First-principles data

formula & symmetry & case & functional & remark & result & experiment \\
\hline
HgRa2As2 & P4/mbm, no. 127 & Bi dopant on an As site (Bi_As), 1 in 12 & OFR2 & - & density of states within about 0.4 eV of the Fermi level 0.414 states/eV per atom & - \\
NiRhTi2Sb2 & R3m, no. 160 & P dopant on a Sb site (P_Sb) (next to 3 Ni, 1 Rh and 6 Ti), 1 in 8 & DFT (r2SCAN) & doubtful: the cells may be in different spin or electronic states, so their differences needn't come from the stated change & density of states within about 0.4 eV of the Fermi level 0.658 states/eV per atom & - \\
Li2HfCl6 & R-3 & sheet, 3 layers & HISS & - & calculated smallest direct gap 6.436 eV & - \\
Cu2ZnGeS2Se2 & Pmn21 & (010) surface, 13.2 Å film & hybrid DFT (HSE06) & - & calculated smallest direct gap 1.784 eV & Cu2ZnGeS2Se2 (alloy, I-4): band gap = 1.69 eV (film, external quantum efficiency edge) \\
TiSn2O4 & P42/mbc, no. 135 & Tl dopant on a Sn site (Tl_Sn), 1 in 8 & DFT (r2SCAN) & - & substitution energy 1.24 eV & - \\
Pd3Se4 & P-1 & Te substituting for Se (5-fold site), 1 in 20 & DFT (PBEsol) & - & lattice constant a 3.867 Å; lattice constant b 6.365 Å; lattice constant c 6.524 Å; mean distance from the doped site to its 5 nearest neighbours 2.688 Å; change in volume per atom 1.063 % & - \\
BiHgBaRb & F-43m, no. 216 & (110) facet, 5.9 Å film & MACE-MPA-0+D3(BJ) (machine-learned potential) & - & surface energy 0.35 J/m² & - \\
PdIrNb2Si2 & Pmc21, no. 26 & As dopant on a Si site (As_Si) (site 1 of 2), 1 in 8 & DFT (PBEsol) & - & substitution energy 0.98 eV & - \\
W3Nb13 & Amm2, no. 38 & - & DFT (r2SCAN) & - & lattice constant a 6.522 Å; lattice constant b 9.277 Å; lattice constant c 9.264 Å & - \\
Pd3K2Te4 & Fmmm, no. 69 & (001) facet, 20.2 Å film & optB88-vdW & - & ionization energy 3.67 eV & - \\
SnIn2Ag2 & P4/mbm, no. 127 & (101) facet, 7.6 Å film & DFT (r2SCAN) & - & calculated band gap 0.00 eV & - \\
NaBC & P63/mmc & (11-20) surface, 7.0 Å film & DFT (r2SCAN) & - & electron affinity 1.74 eV & - \\
Y3Sb2Se & P-3m1, no. 164 & I dopant on a Se site (I_Se), 1 in 4 & DFT (PBEsol) & - & density of states within about 0.4 eV of the Fermi level 0.358 states/eV per atom & - \\
Y4Si3Ge3 & Cm, no. 8 & - & WC & doubtful: it includes the strain energy of another functional's geometry & formation energy -0.79 eV per atom & - \\
Mn3TeO8 & C2/m, no. 12 & - & hybrid DFT (HSE06) & not the ground state & largest spin moment on one atom 3.455 μB & - \\
Sn3RuY & I4mm, no. 107 & (100) facet, 9.3 Å film & DFT (r2SCAN) & doubtful: the cells may differ in a second way, such as a distortion that only some of them made, so their differences needn't come from the stated change & density of states within about 0.2 eV of the Fermi level 0.506 states/eV per atom & - \\